Simulation summary

PET-OMAD-S (machine-learned potential) gives ordered Sn<sub>0.5</sub>Ge<sub>0.5</sub>Se (R-3m) a cell volume per atom of 24 Å³ per atom.
r²SCAN+D3(BJ) predicts that PdGeSe<sub>4</sub> (P2/m) has a cell length a of 6.254 Å, a b lattice parameter of 3.627 Å, a lattice parameter c of 6.260 Å, a calculated density of 6.120 g cm⁻³, an avg. NN distance r<sub>NN</sub> of 2.507 Å and an interaxial angle β in the conventional cell of 108.9 degrees.
mBJ predicts that sodium barium mercury antimonide (NaBaHgSb) (F-43m) has an effective mass of electrons of 0.24 m0.
PET-OMat-S (machine-learned potential) predicts that gadolinium molybdenum oxide (Gd<sub>2</sub>MoO<sub>2</sub>) (I4/mmm) has a K<sub>0</sub> of 39 GPa.
MS-PBEl gives SrZn5 (F-43m) a cell volume per atom of 19 Å³ per atom. When SrZn5 (Pnma) is measured, the volume is 19.59 Å³/atom (diffraction).
PET-OMat-S (machine-learned potential) gives the Sr-Al compound Sr<sub>3</sub>Al (P4/mmm) a ΔH<sub>f</sub> of 0.0 eV/atom.
DFT-LDA gives VCo (Pm-3m) a calculated E<sub>g</sub> of 0.0 eV.
DFT (PBEsol) predicts that FePt3Ni8 (P2/m) (+3% biaxial strain in the (100) plane) has a cell volume per atom of 12 Å³ per atom.
r²SCAN+rVV10 predicts that C10H7F2N3O (P-1) (at 0.5 GPa) (remark: doubtful) has a harmonic mean of the directional hole effective masses of 2.035 m0.
MACE-MPA-0 (machine-learned potential) gives zirconium cobalt nickel silicide (Zr<sub>3</sub>Co<sub>2</sub>NiSi<sub>3</sub>) (P3m1) a Voigt–Reuss–Hill shear modulus of 34.60 GPa, a Young's modulus E in the Hill approximation of 95.57 GPa, a single-crystal elastic constant C11 of 191.1 GPa, a single-crystal elastic constant C12 of 110.5 GPa, a single-crystal elastic constant C13 of 110.9 GPa and a single-crystal elastic constant C33 of 163.1 GPa.
MACE-MPA-0 (machine-learned potential) predicts that NaLiInGaS<sub>4</sub> (C2) has a ΔH<sub>f</sub> of -0.9 eV/atom.
DSH+SOC predicts that antifluorite rubidium monoxide (Fm-3m) (at 2 GPa) has a calculated minimum direct band gap of 5.345 eV.
DFT-LDA predicts that Sr<sub>2</sub>CuFeO<sub>3</sub>Se (P4/nmm) has a calculated E<sub>g</sub> of 0.0 eV.
SevenNet-0 (machine-learned potential) gives the Ti-Mo compound Ti<sub>4</sub>Mo<sub>3</sub> (R-3m) a K<sub>0</sub> of 174 GPa.
DFT-LDA predicts that As<sub>2</sub>SSe<sub>2</sub> (C2/m) (at 2 GPa) has an optical reflectivity at a wavelength of 589 nm of 52.94 %, an optical constant n at 589 nm of 5.034, an optical constant n at 193 nm of 1.029 and an Im(ñ) at 193 nm of 1.938. Experiment gives As2SSe2 (amorphous) at ambient pressure a refractive index of 2.7 (at 1550 nm).
HSE06+D3 predicts that HfZrSnSe6 (R3) has a cell length a of 6.552 Å, a lattice parameter c of 19.20 Å, a calculated density of 6.016 g cm⁻³ and an avg. NN distance r<sub>NN</sub> of 2.675 Å.
r2SCAN meta-GGA predicts that the Hf-Nb-Al compound Hf<sub>2</sub>NbAl (Cmcm) ([001] axis strained uniaxially by -2%) has a cell volume per atom of 19 Å³ per atom.
SCAN+rVV10 gives cubic potassium manganese chloride ((111) biaxial strain, ε = -2%) a largest atomic spin magnetic moment of 4.455 Bohr magnetons. Experiment gives unstrained KMnCl3 (α, Pnma) an ordered moment of 4.6 μB (for Mn).
DFT (PBEsol) gives the Au-Cd compound Au<sub>5</sub>Cd<sub>4</sub> (I4/mmm) (in the Au<sub>5</sub>Ag<sub>4</sub> lattice) an electronic DOS in a window of about ±0.2 eV centered on the Fermi energy of 0.280 states/eV per atom.
SevenNet-0 (machine-learned potential) gives AgFe2SbTe4 (Aem2) (+2.4% biaxial strain in the (001) plane) an elastic strain energy of 1.616 meV/atom and an avg. in-plane stress (+ = tension) of 0.438 GPa.
sX-LDA predicts that LiCu<sub>2</sub>TaSeS<sub>3</sub> (Imm2) has a calculated E<sub>g</sub> of 2.5 eV.
DD-RSH-CAM gives C4H3F2N (Pbca) (at 2 GPa) a calculated E<sub>g</sub> of 6.4 eV.
SevenNet-l3i5+D3(BJ) (machine-learned potential) predicts that In<sub>3</sub>Ga<sub>4</sub>PAs<sub>6</sub> (Cm) has a ΔH<sub>f</sub> of -0.3 eV/atom.
r²SCAN+rVV10 predicts that C<sub>2</sub>H<sub>8</sub>CdI<sub>2</sub>N<sub>4</sub>O<sub>2</sub> (P2<sub>1</sub>/c) has a calculated E<sub>g</sub> of 3.4 eV.
r2SCAN meta-GGA gives the Hf-Rh compound Hf<sub>3</sub>Rh (Cmcm) a ΔH<sub>f</sub> of -0.4 eV/atom.
BEEF-vdW gives titanium copper silver fluoride (TiCuAgF<sub>8</sub>) (P3m1) a magnetization M of 0.0 μB per atom.
MACE-MPA-0 (machine-learned potential) gives the Ti-Fe compound Ti<sub>3</sub>Fe<sub>4</sub> (I4/mmm) a single-crystal elastic constant C44 of 79.08 GPa, a ν (Hill average) of 0.295, a longitudinal sound speed in the polycrystalline material of 5.957 km s⁻¹, a v<sub>t</sub> (polycrystal) of 3.214 km s⁻¹ and a Debye temperature (elastic) of 447.4 K.
HSE06+D3(BJ) predicts that indium gallium aluminum selenide (InGaAlSe<sub>3</sub>) (Cm) (in the InGaAlTe<sub>3</sub> lattice) has a calculated E<sub>g</sub> of 1.5 eV.
DFT-LDA gives Al5PAs4 (Imm2) (on the lattice of Ga5PAs4) a calculated E<sub>g</sub> of 1.3 eV.
vdW-DF3-opt1 gives Pt2Si (Fm-3m) a frequency of the lowest Γ-point optical mode (negative values denote imaginary frequencies) of 158.2 cm-1.
r2SCAN meta-GGA predicts that La<sub>4</sub>Ni<sub>6</sub>Rh<sub>2</sub>SiGe<sub>7</sub> (I-42m) has a calculated E<sub>g</sub> of 0.0 eV.
SevenNet-l3i5 (machine-learned potential) predicts that Hf3Pt (Pm-3n) has a K<sub>0</sub> of 155 GPa.